Calculated properties

1. Bi1 N2 Sb1 Sr6 (space group Fm-3m): PBE polycrystalline shear modulus in the Voigt-Reuss-Hill approximation 37.38 GPa, Young's modulus E in the Hill approximation 87.70 GPa, highest zone-center phonon frequency of the computed cell 367.3 1/cm, energy of mixing ΔE_mix (reference states: Sr3NSb and Sr3NBi, both in space group Pm-3m) 0.682 meV atom⁻¹, Poisson's ratio (Voigt–Reuss–Hill average) 0.173, longitudinal sound velocity v_l (polycrystalline) 4.299 km s⁻¹
2. ZrHf5C2N4 (space group C2/m): PET-MAD-S 1.6 (machine-learned potential) polycrystalline shear modulus in the Voigt-Reuss-Hill approximation 154.3 GPa, Young's modulus E in the Hill approximation 373.0 GPa, highest zone-center phonon frequency of the computed cell 599.2 1/cm, energy of mixing ΔE_mix (reference states: ZrHf5N6 and ZrHf5C6, both in space group C2/m) -56.20 meV atom⁻¹, Poisson's ratio (Voigt–Reuss–Hill average) 0.209, longitudinal sound velocity v_l (polycrystalline) 5.857 km s⁻¹
3. ordered Si0.875Ge0.125 (space group P-43m): Tersoff (force field) polycrystalline shear modulus in the Voigt-Reuss-Hill approximation 53.00 GPa, Young's modulus E in the Hill approximation 134.0 GPa, mixing enthalpy (reference states: Ge and Si, both in space group Fd-3m) 3.062 meV atom⁻¹, Poisson's ratio (Voigt–Reuss–Hill average) 0.264, calculated Vickers hardness (empirical relation) 8.002 GPa, longitudinal sound velocity v_l (polycrystalline) 7.759 km s⁻¹
4. ordered HgTe0.75Se0.25 (space group P-43m): PBEsol polycrystalline shear modulus in the Voigt-Reuss-Hill approximation 13.61 GPa, Young's modulus E in the Hill approximation 37.01 GPa, stiffness matrix element C11 54.44 GPa, stiffness matrix element C12 38.82 GPa, stiffness matrix element C44 19.73 GPa
5. ordered Hf0.8Ti0.2N (space group R-3m): PET-OMat-S (machine-learned potential) polycrystalline shear modulus in the Voigt-Reuss-Hill approximation 143.8 GPa, Young's modulus E in the Hill approximation 362.1 GPa, stiffness matrix element C11 428.1 GPa, stiffness matrix element C12 145.8 GPa, stiffness matrix element C13 173.1 GPa, stiffness matrix element C33 410.1 GPa
6. Ti2AlGaO6 (space group R3): MACE-MPA-0 (machine-learned potential) polycrystalline shear modulus in the Voigt-Reuss-Hill approximation 68.09 GPa, Young's modulus E in the Hill approximation 181.4 GPa, highest zone-center phonon frequency of the computed cell 587.3 1/cm, energy of mixing ΔE_mix (reference states: TiAlO3 and TiGaO3, both in space group R3c) 6.077 meV atom⁻¹
7. Al3GaP2As2 (space group Pm): GFN1-xTB (tight binding) polycrystalline shear modulus in the Voigt-Reuss-Hill approximation 33.88 GPa, Young's modulus E in the Hill approximation 86.91 GPa, energy of mixing ΔE_mix (reference states: Al2PAs and Ga2PAs, both in space group Pmn21) -25.84 meV atom⁻¹, Poisson's ratio (Voigt–Reuss–Hill average) 0.283, calculated Vickers hardness (empirical relation) 5.115 GPa, longitudinal sound velocity v_l (polycrystalline) 5.699 km s⁻¹
8. Nb2 S5 Se3 W2 (space group Pm): GFN1-xTB (tight binding) polycrystalline shear modulus in the Voigt-Reuss-Hill approximation 21.97 GPa, Young's modulus E in the Hill approximation 58.29 GPa, Poisson's ratio (Voigt–Reuss–Hill average) 0.327
9. Ga1 In1 N6 Sc1 Y3 (space group Cm): MACE-MPA-0 (machine-learned potential) polycrystalline shear modulus in the Voigt-Reuss-Hill approximation 61.05 GPa, Young's modulus E in the Hill approximation 156.7 GPa, highest zone-center phonon frequency of the computed cell 557.8 1/cm, Poisson's ratio (Voigt–Reuss–Hill average) 0.283, longitudinal sound velocity v_l (polycrystalline) 5.748 km s⁻¹, S-wave velocity of the polycrystalline material 3.160 km s⁻¹
10. ordered Sc0.5In0.5N (space group C2/m): MACE-MPA-0 (machine-learned potential) polycrystalline shear modulus in the Voigt-Reuss-Hill approximation 99.15 GPa, Young's modulus E in the Hill approximation 247.1 GPa
11. Al3InN4 (space group P-43m): PBEsol polycrystalline shear modulus in the Voigt-Reuss-Hill approximation 96.29 GPa, Young's modulus E in the Hill approximation 245.8 GPa, energy of mixing ΔE_mix (reference states: InN and AlN, both in space group F-43m) 48.86 meV atom⁻¹, Poisson's ratio (Voigt–Reuss–Hill average) 0.276, calculated Vickers hardness (empirical relation) 14.54 GPa, longitudinal sound velocity v_l (polycrystalline) 8.307 km s⁻¹
12. Cl3 Cs1 Ni1 (space group P63/mmc): r2SCAN+rVV10 polycrystalline shear modulus in the Voigt-Reuss-Hill approximation 12.43 GPa, Young's modulus E in the Hill approximation 31.61 GPa, stiffness matrix element C11 39.57 GPa, stiffness matrix element C12 13.86 GPa, stiffness matrix element C13 9.27 GPa, stiffness matrix element C33 66.93 GPa; vs observed: C11 = 35.8 GPa (295 K, ultrasonic phase comparison), C13 = 10 GPa (295 K, ultrasonic phase comparison), C33 = 62.5 GPa (295 K, ultrasonic phase comparison)
13. As4 Ga3 In2 Sb1 (space group Cm): PET-OMat-S (machine-learned potential) polycrystalline shear modulus in the Voigt-Reuss-Hill approximation 29.46 GPa, Young's modulus E in the Hill approximation 74.08 GPa, Poisson's ratio (Voigt–Reuss–Hill average) 0.258, calculated Vickers hardness (empirical relation) 4.448 GPa, longitudinal sound velocity v_l (polycrystalline) 4.149 km s⁻¹, S-wave velocity of the polycrystalline material 2.371 km s⁻¹
14. Li1 Na1 S1 (space group F-43m): PBE polycrystalline shear modulus in the Voigt-Reuss-Hill approximation 12.81 GPa, Young's modulus E in the Hill approximation 34.09 GPa, stiffness matrix element C11 64.87 GPa, stiffness matrix element C12 18.03 GPa, stiffness matrix element C44 8.34 GPa, Poisson's ratio (Voigt–Reuss–Hill average) 0.331
15. ordered Sb2Se2.5S0.5 (space group Pmn21): SevenNet-0+D3(BJ) (machine-learned potential) polycrystalline shear modulus in the Voigt-Reuss-Hill approximation 12.41 GPa, Young's modulus E in the Hill approximation 32.57 GPa, highest zone-center phonon frequency of the computed cell 258.6 1/cm, energy of mixing ΔE_mix (reference states: Sb2Se3 and Sb2S3, both in space group Pnma) 3.349 meV atom⁻¹, Poisson's ratio (Voigt–Reuss–Hill average) 0.312
16. O4 Sc1 Ta1 (space group I-4m2): PBEsol polycrystalline shear modulus in the Voigt-Reuss-Hill approximation 55.63 GPa, Young's modulus E in the Hill approximation 151.1 GPa, stiffness matrix element C11 396.4 GPa, stiffness matrix element C12 102.1 GPa, stiffness matrix element C13 123.8 GPa, stiffness matrix element C33 190.1 GPa